Computed values

alpha-lithium iridate was studied in BEEF-vdW, where its site-resolved spin magnetic moment of Ir equals 0.00 Bohr magnetons. In the lab, Li2IrO3 (C2/m) shows an ordered moment of 0.4 μB (for Ir, 5.9 K, neutron powder diffraction).